Calculated properties

r²SCAN gives half-Heusler ScAuSn (F-43m) a theoretical E_g of 0.22 eV.

r2SCAN+rVV10 predicts that rhombohedral Mo2SSeTe2 (R3m) (-1.2% isotropic strain within the (0001) plane) has a theoretical E_g of 0.69 eV.

r²SCAN predicts that monoclinic Sc2Sr2O5 (C2/m) has a theoretical E_g of 3.81 eV.

optB86b-vdW predicts that orthorhombic PbNi4Sc (Cmmm) has a theoretical E_g of 0.00 eV.

HISS predicts that monoclinic WMo3O12 (Cm) (+2.4% equibiaxial strain in (001), other strain components zero) has a theoretical E_g of 3.40 eV.

GW (G₀W₀@r2SCAN) gives MgGa2SiN4 (I-42m) (+3% biaxial strain in the (001) plane) a theoretical E_g of 4.20 eV.

HSE06 gives Zr4InO2Se (P-6m2) a theoretical E_g of 0.00 eV.

HSE06 gives 2H-molybdenum ditelluride (+2.4% [11-20]/[0001] shear strain) a theoretical E_g of 1.19 eV. When unstrained MoTe2 (P63/mmc) is measured, the band gap is 0.94 eV (room-temperature photoluminescence).

LDA predicts that cubic manganese (Fm-3m) has a theoretical E_g of 0.00 eV. Experiment gives Mn (P4132) a band gap of 0 eV (a metal, no gap).

mBEEF predicts that monoclinic Ag3CdPt6 (Pm) (+2.25% equibiaxial strain in (010), other strain components zero) has a theoretical E_g of 0.00 eV.

PBEsol predicts that tetragonal AlGa2N3 (I-4m2) (under an applied pressure of 10 GPa) has a theoretical E_g of 2.74 eV. In experiments on AlGa2N3 (alloy, P63mc), the band gap is 4.09 eV (film, photoluminescence peak).

HSE06 predicts that tetragonal WGe (P4/nmm) has a theoretical E_g of 0.00 eV.

HSE06 predicts that ZnCd4SSe4 (Imm2) has a theoretical E_g of 1.67 eV.

vdW-DF3-opt2 gives rhombohedral GeIn2S2Te2 (R3m) a theoretical E_g of 0.00 eV.

HSE06 predicts that monoclinic SnAg4Sb (C2/m) has a theoretical E_g of 0.00 eV.

HSEsol+SOC predicts that rhombohedral Ge5SSe3Te (R3m) (under an applied pressure of 3 GPa) has a theoretical E_g of 0.39 eV.

PBEsol gives rhombohedral SnLa2MgO6 (R-3) a theoretical E_g of 4.20 eV.

PBEsol predicts that rhombohedral ZnLaSbN (R3m) has a theoretical E_g of 0.00 eV.

PBEsol gives rhombohedral AuNaF6 (R-3) a theoretical E_g of 2.20 eV.

DD-RSH-CAM predicts that tetragonal SnPb2SrTe4 (P4/mmm) has a theoretical E_g of 0.80 eV.

r²SCAN gives tetragonal GeSi (P4/nmm) (in the unit cell of PdSi) a theoretical E_g of 0.00 eV. Experiment gives Si0.5Ge0.5 (alloy, amorphous) an optical gap of 1.43 eV (film, hydrogenated a-Si,Ge:H, about 50 at.% Ge, magnetron sputtered, Tauc plot).

HSE06 gives cubic Pd3CoSi8 (Pm-3m) a theoretical E_g of 0.00 eV.

sX-LDA gives BiAsSe3 (R3m) (at 1 GPa) a theoretical E_g of 0.45 eV.

HSE06 gives monoclinic Mg3CaC6 (Pm) a theoretical E_g of 2.02 eV.

HISS predicts that orthorhombic Pd5Mg (Cmmm) (+2.4% equibiaxial strain in (001), other strain components zero) has a theoretical E_g of 0.00 eV.

HSEsol gives rhombohedral Al3B2P3As2 (R3m) (+1.5% isotropic strain within the (0001) plane) a theoretical E_g of 1.23 eV.

rVV10 predicts that InGeCrF6 (P3) (+1.5% uniaxial strain along [11-20]) has a theoretical E_g of 2.03 eV.

WC gives BaP (P-6m2) (on the lattice of CaP) a theoretical E_g of 0.00 eV.

HISS predicts that orthorhombic WNb3CN2 (Imm2) has a theoretical E_g of 0.00 eV.

SCAN+rVV10 gives rhombohedral MgSc2O4 (R3m) a theoretical E_g of 3.30 eV.

HSE06 predicts that orthorhombic HfSi2GeO8 (Cmm2) has a theoretical E_g of 4.65 eV.

HSE06 predicts that monoclinic Hf3Mg2GeO10 (Cm) has a theoretical E_g of 5.26 eV.